| compound | symmetry | system | functional | remark | result | observed |
|---|---|---|---|---|---|---|
| GeSi$_{5}$ | Cm | ε$_{biax}$ = -1.2% in the (001) plane | GFN1-xTB (tight binding) | - | E$_{strain}$ 3.275 meV per atom; half-trace of the in-plane stress tensor (compression negative) -1.851 GPa | - |
| zinc-blende SiGe | F-43m | +2.4% biaxial strain in the (110) plane, other dimensions held | DFT (LDA) | without LO-TO splitting | highest Γ-point phonon frequency 402 cm^-1 | Si0.5Ge0.5 (diamond-type random alloy, Fd-3m): highest zone-centre phonon 490 cm⁻¹ (film, 300 K, Raman scattering) |
| YPd$_{3}$Ge | P4mm | ε$_{biax}$ = +2% in the (001) plane | PET-MAD-S 1.6 (machine-learned potential) | - | E$_{strain}$ 5.360 meV per atom; half-trace of the in-plane stress tensor (compression negative) 2.264 GPa | - |
| δ′-NbN | P6$_{3}$/mmc | - | PW91 | - | volume 11 A^3/atom | volume 10.55 Å³/atom (diffraction) |